Simulation summary

Compound & Space group & Case & Method & Remark & Maximum zone-center phonon frequency (no LO-TO splitting) [cm-1] & measured \\
\hline
ordered Ba$_{0.5}$Ca$_{0.5}$S & R$\bar{3}$m, #166 & (0001) plane strained biaxially by +1.6%, remaining dimensions unchanged & WC & without LO-TO splitting & 236 & - \\
MgZnTe2 & I-42d & +0.5% biaxial strain in the (110) plane & GGA-PBEsol & without LO-TO splitting & 254 & - \\
rhombohedral Bi$_{2}$Se$_{3}$ & - & uniaxial [11$\bar{2}$0] strain of +1.2% & HSE06+D3(BJ) & without LO-TO splitting & 190 & unstrained Bi2Se3 (rhombohedral tetradymite, R-3m): highest zone-centre phonon 178.2 cm⁻¹ (single crystal, 10 K, Raman scattering) \\
Hg3SnSeTe3 & P4/mmm & - & PET-OMAD-S (machine-learned potential) & without LO-TO splitting & 143 & - \\
Cr3Si-type Nb$_{3}$Rh & - & biaxial ε$_{∥}$ = +2%, (111) plane & MACE-MPA-0 (machine-learned potential) & without LO-TO splitting & 237 & - \\
MnP-type ZrTe & Pnma, #62 & - & r²SCAN & without LO-TO splitting & 207 & - \\
PbAl$_{2}$O$_{4}$ & P6$_{3}$22, #182 & - & GGA-PBEsol & without LO-TO splitting & 987 & - \\
MoNi$_{5}$ & P$\bar{6}$2m, #189 & - & PET-OMat-S (machine-learned potential) & without LO-TO splitting & 287 & - \\
NiCuSn$_{4}$ & P4/mmm, #123 & +2.4% shear, axes [110] and [001] & r²SCAN & without LO-TO splitting & 171 & - \\
Ta$_{2}$WSiC$_{4}$ & P3m1, #156 & biaxial ε$_{∥}$ = -1.6%, (0001) plane & GGA-PBEsol & without LO-TO splitting & 746 & - \\
BaPbBO$_{3}$Br & P3, #143 & biaxial ε$_{∥}$ = +1.2%, (0001) plane & r²SCAN & without LO-TO splitting & 1207 & - \\
GaBr$_{2}$I & C2/m, #12 & - & LDA & without LO-TO splitting & 316 & - \\
CaZr$_{2}$Ru$_{2}$ & I4/mmm, #139 & - & GGA-PBEsol & without LO-TO splitting & 234 & - \\
AuAg3 & I4/mmm & -2% biaxial strain in the (001) plane & EAM (force field) & without LO-TO splitting & 172 & - \\
CrAu$_{8}$ & I4/mmm, #139 & - & MACE-MPA-0 (machine-learned potential) & without LO-TO splitting & 163 & - \\
Ag2Rh5 & I4/mmm & +1% uniaxial strain along [001] & PET-OMat-S (machine-learned potential) & without LO-TO splitting & 219 & - \\
RbBiSTe & R3m, #160 & - & PET-OMAD-S (machine-learned potential) & without LO-TO splitting & 207 & - \\
Heusler MnCo$_{2}$Si & - & biaxial ε$_{∥}$ = +1.5%, (110) plane & r²SCAN & without LO-TO splitting & 334 & - \\
HfNbTiN$_{3}$ & P312, #149 & - & HSE & without LO-TO splitting & 599 & - \\
Ga$_{2}$AsBi & R3m, #160 & - & r²SCAN & without LO-TO splitting & 243 & - \\
BaNiO3 & P63mc & +2.4% uniaxial strain along [1-100] & GGA-PBEsol & without LO-TO splitting & 638 & - \\
Sc$_{3}$Ru$_{2}$Cd & P4/mmm, #123 & - & HSE & without LO-TO splitting & 322 & - \\
TaTi$_{5}$C$_{3}$ & P31m, #157 & - & HSE & without LO-TO splitting & 685 & - \\
Al$_{4}$N$_{3}$P & Pm, #6 & biaxial ε$_{∥}$ = +1.5%, (001) plane & HISS & without LO-TO splitting & 740 & - \\
CH$_{4}$ & I$\bar{4}$3m, #217 & at 1 GPa & rVV10 & without LO-TO splitting & 3081 & - \\
ε-Fe & - & biaxial ε$_{∥}$ = +1.5%, (11$\bar{2}$0) plane & EAM (force field) & without LO-TO splitting & 196 & - \\
SrCa$_{2}$SSe$_{2}$ & Immm, #71 & biaxial ε$_{∥}$ = -3.6%, (001) plane & PET-MAD-S 1.6 (machine-learned potential) & without LO-TO splitting & 268 & - \\
Sr$_{2}$ScBiO$_{6}$ & R$\bar{3}$, #148 & constrained to the Ba$_{2}$ScBiO$_{6}$ lattice & r²SCAN & without LO-TO splitting & 649 & - \\
CsRbWF$_{6}$ & P3m1, #156 & - & r²SCAN & without LO-TO splitting & 602 & - \\
NaCl-type TlBr & - & - & optB88-vdW & without LO-TO splitting & 67 & TlBr (Pm-3m): zone-centre TO phonon 43 cm⁻¹ (table mostly at 300 K) \\
SiBr$_{3}$ & R$\bar{3}$, #148 & at 3 GPa & r2SCAN+D3(BJ) & without LO-TO splitting & 582 & - \\
ZrTiPd2Si4 & P4mm & - & GGA-PBEsol & without LO-TO splitting & 338 & - \\